DFT results

Rn (Fm-3m)
functional: r2SCAN+D3(BJ)
compression modulus: 3 GPa

YbIrIn5 (P4/mmm)
functional: DFT-PBEsol
formation energy from the elements: -0.38 eV/atom

SnPb5Se6 (#164), biaxial ε∥ = +3%, (11-20) plane
functional: DFT-HSE06
average volume per atom: 30.1 Å³/atom

Hg4PbS5 (#119)
functional: DFT-HSE06
mass density: 6.984 g/cm³
mean nearest-neighbor separation: 2.601 Å
unit-cell edge length a: 4.266 Å
c-axis length: 30.56 Å
mean bond length between the S site and its 4 nearest neighbours: 2.627 Å

PdF2-type NiF2 (#205)
functional: DFT-PBEsol
largest single-site spin moment (m_max): 1.694 μB
observed: NiF2 (rutile, P42/mnm): ordered moment 2 μB (for Ni)

SnPdHf6 (#143)
functional: DFT-HSE06
average volume per atom: 21.0 Å³/atom

Ag2SrSiO3Se (#1)
functional: HSE12
calculated smallest direct gap: 2.537 eV
directionally averaged hole effective mass (harmonic mean): 0.876 m_e

Pd4Te3SeCl8 (Cm)
functional: SOGGA11-X
calculated band gap: 2.82 eV

Mn3ZnGe2 (P6/mmm), on the lattice of Mn3SnGe2
functional: HSE03
calculated band gap: 0.00 eV

Ga2SeS (#8)
functional: HSE06+D3
shortest S–neighbor distance in the first coordination shell: 2.353 Å
maximum first-shell S–neighbour separation r_max: 2.371 Å

Sn4LiNiLa2 (#38)
functional: PET-OMat-S (machine-learned potential)
average volume per atom: 24.6 Å³/atom

chalcopyrite SnZnAs2 (#122), biaxial ε∥ = +0.75%, (001) plane
functional: DFT-HSE06
calculated band gap: 0.62 eV
observed: unstrained SnZnAs2 (I-42d): band gap 0.7 eV (polycrystal, thermal gap from Arrhenius slope of high-temperature conductivity)

Sc3As2Te (P63/mmc)
functional: SCAN+rVV10
DOS within ~0.4 eV of EF: 0.303 states/eV per atom

CaSnO3 (R-3)
functional: rigid-ion Morse (force field)
shear modulus (VRH average): 64.40 GPa
Hill-averaged Young's modulus: 167.1 GPa
C11: 247.4 GPa
C12: 110.8 GPa
C13: 88.32 GPa
C33: 185.5 GPa
observed: CaSnO3 (Pnma): shear modulus 89.3 GPa (powder, ultrasonic interferometry)

Ni3GeTe2 (P63/mmc)
functional: optB88-vdW
DOS within ~0.4 eV of EF: 0.587 states/eV per atom

Pt3W (#194)
functional: DFT (LDA)
DOS within ~0.2 eV of EF: 0.596 states/eV per atom

C8H9NSe (#2), biaxial ε∥ = +0.75%, (001) plane
functional: HSE06+D3(BJ)
calculated smallest direct gap: 2.942 eV

Zn12ZrHfY2 (#187)
functional: DFT-PBEsol
reflectivity R(λ = 589 nm): 55.44 %
optical constant n at 589 nm: 2.392
optical constant k at λ = 589 nm: 3.157
optical constant n at 193 nm: 1.200
optical constant k at λ = 193 nm: 2.518

Nb5ZrC4 (#156)
functional: DFT-HSE06
average volume per atom: 13.6 Å³/atom

Ga5P3As2 (#5)
functional: DFT-HSE06
shortest As–neighbor distance in the first coordination shell: 2.445 Å
maximum first-shell As–neighbour separation r_max: 2.452 Å

Ti3HfO8 (#8), biaxial ε∥ = -1%, (001) plane
functional: DFT-r2SCAN
maximum first-shell O–neighbour separation r_max: 2.145 Å
out-of-plane strain normal to (001): 0.994 %

HfCaN2O8 (#147), lattice fixed to that of SrHfN2O8
functional: DFT-HSE06
remark: doubtful
directionally averaged hole effective mass (harmonic mean): 1.700 m_e

Cu7Si2 (#164), at a pressure of 3 GPa
functional: DFT-r2SCAN
DOS within ~0.2 eV of EF: 0.226 states/eV per atom

HfMo2Se6 (#12)
functional: DFT (LDA)
remark: doubtful: it includes the strain energy of another functional's geometry
formation energy from the elements: -0.78 eV/atom

C15 Pt2Pu
functional: DFT (LDA)
spin polarisation in the vicinity of the Fermi level: 87.35 %
largest single-site spin moment (m_max): 4.889 μB

Ta4Li3CsO12 (#204)
functional: DFT-HSE06
calculated band gap: 3.24 eV

RuRhNiCu (Cmm2)
functional: BLYP
DOS within ~0.2 eV of EF: 1.396 states/eV per atom
Fermi velocity averaged over the Fermi surface: 2.715 10⁵ m/s

Ga5In2 (#166)
functional: DFT-PBEsol
formation energy from the elements: 0.06 eV/atom

MoHf3N3 (#160), at a pressure of 3 GPa
functional: DFT-r2SCAN
volume strain εV: -1.327 %

Ga2In4Te3Se3 (#156), at a pressure of 8 GPa
functional: r2SCAN+D3(BJ)
calculated band gap: 0.52 eV

Al2Co2Ir2CuHf (#115), biaxial ε∥ = +1.5%, (001) plane
functional: DFT-r2SCAN
out-of-plane strain normal to (001): -1.550 %

B5NAs4 (#160)
functional: r2SCAN-L
DOS within ~0.2 eV of EF: 0.029 states/eV per atom